First-principles data

When CoGaGe [Pnma] is calculated with GGA-PBEsol, the ΔH_f is -0.24 eV per atom.

When AlCoNiYZr [No. 25] ((2,2) superlattice) is calculated with DFT-LDA (remark: doubtful: it includes the strain energy of another functional's geometry), the ΔH_f is -0.46 eV per atom.

We ran GGA-PBEsol on AuCuSn₂U₂ [No. 164] ((2,2) superlattice) and found that its volume per atom is 20.0 Å^3/atom.

We ran r²SCAN on GeIr₂SiTi₂ [No. 187] and found that its cell length a is 4.210 angstrom, its unit-cell edge length c is 5.726 angstrom, its ρ is 10.97 g/cm^3, its average distance from each atom to its closest neighbor is 2.560 angstrom and its mean Ti–neighbor distance (14 nearest neighbors) is 2.827 angstrom.

We ran HSE on AlGaNi₂Pd₂Pt₂ [No. 47] ((1,1) superlattice) (remark: doubtful) and found that its ΔH_f is -0.74 eV per atom.

We ran HSE on Ga2VPO8 [P-4] (2 + 2 superlattice) and found that its volume per atom is 17.4 Å^3/atom.

We ran HSE on AuPdPtZn [No. 123] ((2,2) superlattice) and found that its DOS near E_F (about ±0.4 eV) is 0.397 states/eV per atom.

We ran r²SCAN on Pd₆SSe [No. 12] ((2,2) superlattice) and found that its ρ is 9.566 g/cm^3, its average distance from each atom to its closest neighbor is 2.365 angstrom, its cell length a is 5.444 angstrom, its cell length b is 7.554 angstrom, its unit-cell edge length c is 12.66 angstrom and its lattice angle β of the conventional cell is 90.10 degrees.

We ran HSE on Co₂Os₃Ru₃Sc₄ [No. 166] ((1,1) superlattice) and found that its ΔH_f is -0.41 eV per atom.

When FeRh₃ [No. 194] is calculated with GGA-PBEsol, the ΔH_f is -0.02 eV per atom.

We ran GGA-PBEsol on GeHgSe [No. 59] (remark: doubtful: the cells may differ in a second way, such as a distortion that only some of them made, so their differences needn't come from the stated change) and found that its mean Se–neighbor distance (4 nearest neighbors) is 2.670 angstrom.

When PtSi₂ [No. 225] is calculated with r²SCAN, the cell length a is 5.765 angstrom, the ρ is 8.711 g/cm^3, the average distance from each atom to its closest neighbor is 2.496 angstrom and the mean Si–neighbor distance (4 nearest neighbors) is 2.496 angstrom.

In the lab, AlSb (F-43m) shows a formation enthalpy of -50.4 kJ/mol. When aluminum antimonide [No. 194] is calculated with GGA-PBEsol, the ΔH_f is 0.01 eV per atom.

When Hf2Zr2MnFe3 [P4/mmm] (4 + 4 superlattice) is calculated with r²SCAN, the DOS near E_F (about ±0.4 eV) is 1.007 states/eV per atom, the spin polarization P close to the Fermi level is -42.77 % and the maximum local spin moment is 2.885 Bohr magnetons.

We ran BLYP on Al₁₀MoW [No. 150] ((2,2) superlattice) and found that its theoretical E_gap is 0.00 eV.

When FrKAg2Te2 [P-3m1] is calculated with MS-B86bl, the direction-averaged hole mass m_h (harmonic mean) is 0.131 m_e.